DFT results

## Pd2AuCu2 (C2/m)
EAM (force field) results
volume: 14 Å³/atom

## CaZnSn (P63mc), at 0.5 GPa
LDA results
volume: 22 Å³/atom
measured: CaZnSn (P63mc) at ambient pressure: volume = 23.86 Å³/atom (diffraction)

## SiGe (Imm2), at 1 GPa
Tersoff (force field) results
volume: 22 Å³/atom

## Pb4CdSTe4 (R-3m), at 6 GPa
CHGNet 0.3.0 (machine-learned potential) results
volume: 29 Å³/atom